First-principles data

ditantalum pentoxide (Ta$_{2}$O$_{5}$) (Pmm2) by LDA -> lattice parameter a 3.813 Å, lattice constant b 7.243 Å, cell parameter along the c axis 6.160 Å, crystallographic density D$_{x}$ 8.626 g/cm^3, average nearest-neighbor distance 1.925 Å, shortest center-to-vertex distance in the Ta coordination polyhedron 1.912 Å [expt.: Ta2O5 (rhombic): density = 8.2 g/cm³]
RbVCl3 (P63/mmc) by r²SCAN (remark: doubtful) -> hole effective mass (harmonic mean over directions) 2.848 m_0
Ti$_{2}$Cl$_{3}$I$_{3}$ (Amm2), uniaxial strain ∥ [100]: +1%, transverse dimensions constant by PBE+D3(BJ) (remark: doubtful) -> density of states within about 0.2 eV of the Fermi energy 0.560 states/eV per atom, spin polarization near E$_{F}$ 46.19 %
strontium cerium oxide (SrCeO$_{3}$) (P3m1), (0001)-plane biaxial strain: +0.8% by B3LYP -> calculated band gap E$_{g}$ 3.6 eV
rubidium graphite (RbC$_{8}$) (P6/mmm), (0001)-plane biaxial strain: +2% by r²SCAN+D4 -> density of states within about 0.2 eV of the Fermi energy 0.220 states/eV per atom
MgAlPO$_{5}$ (P2$_{1}$/c), shear strain of +3.38% between the [010] and [001] directions by r²SCAN -> calculated band gap E$_{g}$ 5.9 eV
ThCr2Si2-type BaNi$_{2}$As$_{2}$ by GGA-PBEsol -> lattice parameter a 4.050 Å, cell parameter along the c axis 11.75 Å, crystallographic density D$_{x}$ 6.968 g/cm^3, average nearest-neighbor distance 2.538 Å, shortest center-to-vertex distance in the Ni coordination polyhedron 2.329 Å, longest Ni–X distance (X = first-shell neighbor) 2.329 Å [expt.: a = 4.112, c = 11.54 Å]
copper indium oxide (CuInO$_{2}$) (R3m), +1.5% [11$\bar{2}$0] uniaxial strain by PET-OMAD-S (machine-learned potential) -> cell volume per atom 13 A^3/atom [expt.: unstrained CuInO2 (R-3m): volume = 13.60 Å³/atom (diffraction)]
AgCu5Sn2 (Pm) by LDA -> shortest center-to-vertex distance in the Sn coordination polyhedron 2.663 Å, longest Sn–X distance (X = first-shell neighbor) 2.934 Å
CoCu (P3m1), +1.5% biaxial strain in the (0001) plane by GGA-PBE -> lattice parameter a 2.548 Å, cell parameter along the c axis 12.45 Å, crystallographic density D$_{x}$ 8.719 g/cm^3, average nearest-neighbor distance 2.505 Å, shortest center-to-vertex distance in the Co coordination polyhedron 2.420 Å, longest Co–X distance (X = first-shell neighbor) 2.579 Å
Sc$_{2}$In$_{3}$AlN$_{6}$ (P2/m) by SevenNet-l3i5 (machine-learned potential) -> ΔH$_{f}$ -0.6 eV per atom
SnSrTi$_{2}$O$_{6}$ (Fm$\bar{3}$m) by SevenNet-0 (machine-learned potential) -> ΔH$_{f}$ -2.7 eV per atom
NaHSeO4 (P21/c), on the lattice of NaHSO4 by r²SCAN -> average nearest-neighbor distance 1.533 Å, mean bond length between the Se site and its 4 nearest neighbours 1.656 Å
CdZn2SeTe2 (Cm), -1.2% biaxial strain in the (010) plane by vdW-DF2 -> average electron effective mass 0.07 m_0
Pt$_{2}$MnGa (Fm$\bar{3}$m), with the lattice vectors of Co$_{2}$MnGa by RPBE -> density of states within about 0.2 eV of the Fermi energy 0.525 states/eV per atom, mean Fermi speed 5.212 10⁵ m/s, spin polarization near E$_{F}$ -27.66 %, largest single-site spin moment (m$_{max}$) 3.304 μ_B
ScCu$_{2}$InO$_{4}$ (P2/m) by GGA-PBEsol -> ΔH$_{f}$ -1.8 eV per atom
Zr$_{2}$Ni$_{8}$AgGa (R3m), -3% equibiaxial strain in (0001), other strain components zero by GGA-PBEsol -> density of states within about 0.4 eV of the Fermi energy 0.726 states/eV per atom
fcc cobalt metal, ferromagnetic (111) sheets with alternating magnetization by GGA-PBEsol -> density of states within about 0.4 eV of the Fermi energy 2.166 states/eV per atom, largest single-site spin moment (m$_{max}$) 0.000 μ_B, E − E(FM start) 130.2 meV per Co atom [expt.: Co (cubic close-packed (fcc), nanocrystalline, Fm-3m): ordered moment = 1.8 μB (film, 21.6 nm, for Co, 300 K, SQUID magnetometry)]
Y2O3 (Pbcn), on the lattice of In2O3 by GGA-PBEsol -> average nearest-neighbor distance 2.150 Å, mean bond length between the Y site and its 6 nearest neighbours 2.202 Å
Cs$_{2}$SnGeCl$_{6}$ (Pm) by r²SCAN -> average electron effective mass 1.99 m_0
TiSiO4 (P2), +4.5% shear strain between [100] and [001] by GGA-PBEsol (remark: doubtful) -> average electron effective mass 4.74 m_0
Zr3TiO8 (Pmm2) by GGA-PBEsol -> calculated band gap E$_{g}$ 2.7 eV
HgZnS2 (P3m1) by PET-OMAD-S+D3(BJ) (machine-learned potential) -> polycrystalline shear modulus in the Voigt-Reuss-Hill approximation 21.11 GPa, Young's modulus (Voigt–Reuss–Hill average) 57.56 GPa, elastic tensor component C$_{11}$ 92.64 GPa, elastic tensor component C$_{12}$ 54.94 GPa, elastic tensor component C$_{13}$ 52.78 GPa, elastic tensor component C$_{33}$ 130.2 GPa
Ti3AlN (Pm-3m) by LDA -> cell volume per atom 13 A^3/atom